Calculated properties

ZrTi3Co2Pb2 (Pm) by PET-OMat-S (machine-learned potential) -> atomic volume 18.7 Å³ per atom
La-Y-Fe compound LaY2Fe9 (R-3m) by SevenNet-l3i5 (machine-learned potential) -> atomic volume 15.8 Å³ per atom
USb2 (uranium antimonide) (P4/nmm) by GGA-PBEsol -> atomic volume 25.6 Å³ per atom; vs measured: volume = 26.59 Å³/atom (diffraction)
ScBi3Fe2O9 (scandium bismuth iron oxide) (C2/m) by GGA-PBEsol -> atomic volume 12.0 Å³ per atom
V5CoSi2 (vanadium cobalt silicide) (P-4m2) by optB86b-vdW -> atomic volume 12.3 Å³ per atom
ordered Hf0.5Ti0.5O2 (Cmmm) by WC -> atomic volume 11.5 Å³ per atom
ordered MnSe0.5Te0.5 (P3m1) by HSE (remark: not the ground state) -> atomic volume 29.6 Å³ per atom
Ag2CuInS4 (silver copper indium sulfide) (C2) by GGA-PBEsol -> atomic volume 21.3 Å³ per atom
ordered CdSe0.5Te0.5 (P-4m2), +2% uniaxial strain parallel to [100] by CHGNet 0.3.0+D3(BJ) (machine-learned potential) -> atomic volume 31.6 Å³ per atom
ordered InP0.6As0.4 (C2) by SG4 -> atomic volume 26.3 Å³ per atom
ordered MoSSe0.5Te0.5 (P3m1) by MACE-MPA-0+D3(BJ) (machine-learned potential) -> atomic volume 19.8 Å³ per atom
CaPb3 (Pm-3m) by HSE -> atomic volume 29.7 Å³ per atom; vs measured: volume = 29.25 Å³/atom (diffraction)